{"formula": "B20 NiSi", "sg": "P213, no. 198", "case": "[001] axis strained uniaxially by +2.4%", "xc": "r2SCAN", "remark": "without LO-TO splitting", "highest Γ-point phonon frequency [cm⁻¹]": 392, "observed": "NiSi (Pnma): highest zone-centre phonon 398 cm⁻¹ (film, Raman scattering at room temperature)"}
{"formula": "LuScCCl2", "sg": "P2/m", "xc": "MS-PBEl", "hole eff. mass (directional harmonic avg.) [m0]": 0.862}
{"formula": "CaLaZn", "sg": "Cm, no. 8", "xc": "SevenNet-0 (machine-learned potential)", "remark": "doubtful: it relaxed to a cell whose proportions differ from the given one's by over 8%", "volume per atom [Å^3/atom]": 30.5}
{"formula": "LaMoN3", "sg": "Pmc21", "xc": "HSE06", "volume per atom [Å^3/atom]": 13.7}
{"formula": "CsNaMgSe2", "sg": "I-4m2", "xc": "vdW-DF3-opt2", "E_form [eV per atom]": -1.25}
{"formula": "rhombohedral GeTe", "case": "uniaxial strain ∥ [11-20]: +3%, transverse dimensions constant", "xc": "TPSSh", "theoretical lowest direct band-gap energy E_dir [eV]": 1.170}
{"formula": "Na3Li2I5", "sg": "Imm2", "xc": "MACE-MPA-0 (machine-learned potential)", "E_form [eV per atom]": -1.34}
{"formula": "tetragonal BaO2", "sg": "I4/mmm", "case": "-2% uniaxial strain along [100]", "xc": "r2SCAN", "softest optical mode frequency at q = 0 (negative if unstable) [cm⁻¹]": 175.7, "lattice thermal conductivity at room temperature, averaged over x, y and z [W m-1 K-1]": 5.402, "lattice thermal conductivity κ⊥ (normal to c) at room temperature [W m-1 K-1]": 5.644, "phonon thermal conductivity along the c-axis at room temperature [W m-1 K-1]": 4.919, "direction-averaged lattice contribution to the thermal conductivity at room temperature with every element isotopically pure [W m-1 K-1]": 5.422}
{"formula": "CdHg2Mg2Te5", "sg": "R3m, no. 160", "xc": "HSE06", "theoretical lowest direct band-gap energy E_dir [eV]": 0.865}
{"formula": "HfWTi2C4", "sg": "Pmmm, no. 47", "xc": "PBEsol", "density of states N(E) averaged over approximately EF ± 0.2 eV [states/eV per atom]": 0.330, "shear modulus (VRH average) [GPa]": 214.6, "Young's modulus (Voigt–Reuss–Hill average) [GPa]": 517.8, "VRH Poisson's ratio": 0.207, "longitudinal sound velocity vl (polycrystalline) [km/s]": 7.624, "polycrystalline shear wave velocity [km/s]": 4.636}
{"formula": "K3LiO2", "sg": "Pn-3m, no. 224", "xc": "r2SCAN", "hole eff. mass (directional harmonic avg.) [m0]": 4.084}
{"formula": "Hf2ZrTaN4", "sg": "Pmm2", "xc": "HISS", "density of states N(E) averaged over approximately EF ± 0.2 eV [states/eV per atom]": 0.294}
{"formula": "YAu2Si2", "sg": "I4/mmm, no. 139", "xc": "LDA", "density of states N(E) averaged over approximately EF ± 0.2 eV [states/eV per atom]": 0.237}
{"formula": "ZrNbSiC", "sg": "P-6m2, no. 187", "xc": "PET-MAD-S 1.6 (machine-learned potential)", "K0 [GPa]": 177}
{"formula": "K3LuTa2O8", "sg": "P-3m1, no. 164", "xc": "r2SCAN+D3(BJ)-ATM", "remark": "without LO-TO splitting", "highest Γ-point phonon frequency [cm⁻¹]": 926}
{"formula": "Ca2LaNbO6", "sg": "C2/m, no. 12", "xc": "HSE06+BSE", "remark": "doubtful", "Eb^exc of the direct-exciton ground state [eV]": 0.762, "RI at 589 nm (incl. excitons)": 2.201}
{"formula": "AlBN2", "sg": "P-4m2", "case": "-1% biaxial strain in the (001) plane", "xc": "r2SCAN", "cell length a [Å]": 2.769, "lattice parameter c [Å]": 8.250, "ρ [g/cc]": 3.454, "mean NN distance [Å]": 1.705, "shortest N–X distance (X in the first shell) [Å]": 1.633, "longest N bond length in the first coordination shell [Å]": 1.831}
{"formula": "Pb2CdTeO6", "sg": "Fm-3m, no. 225", "xc": "MACE-MPA-0 (machine-learned potential)", "volume per atom [Å^3/atom]": 14.6}
{"formula": "Ga5PAsSb3", "sg": "Imm2", "xc": "r2SCAN", "ρ [g/cc]": 5.291, "mean NN distance [Å]": 2.541, "cell length a [Å]": 4.181, "unit-cell edge length b [Å]": 4.182, "lattice parameter c [Å]": 29.43, "average distance from the Ga site to its 4 nearest neighbors [Å]": 2.559}
{"formula": "YGaAl3N5", "sg": "Imm2", "case": "on the lattice of InGaAl3N5", "xc": "HSE06+BSE", "Eb^exc of the direct-exciton ground state [eV]": 0.351, "RI at 589 nm (incl. excitons)": 2.334}
{"formula": "BaCaIn2Al2Te8", "sg": "P422, no. 89", "case": "(001)-plane biaxial strain: -1%", "xc": "DD-PBE0+SOC", "theoretical Eg [eV]": 1.24}
{"formula": "TaNbSiGe", "sg": "Pmm2, no. 25", "xc": "HSE03", "polycrystalline shear wave velocity [km/s]": 2.623, "Debye temperature derived from elastic moduli [K]": 345.6}
{"formula": "Zr2MoRh", "sg": "P4/mmm, no. 123", "case": "in the Zr2MoAg lattice", "xc": "r2SCAN", "mean NN distance [Å]": 2.931, "average distance from the Rh site to its 14 nearest neighbors [Å]": 3.132}
{"formula": "CaMo2O5", "sg": "P21/m, no. 11", "case": "under biaxial strain of +3% in the (100) plane, other dimensions fixed", "xc": "PBEsol", "remark": "doubtful: it relaxed to a cell whose proportions differ from the given one's by over 8%", "density of states N(E) averaged over approximately EF ± 0.4 eV [states/eV per atom]": 0.451, "strain energy [meV/atom]": 19.78, "half-trace of the in-plane stress tensor (compression negative) [GPa]": 7.561}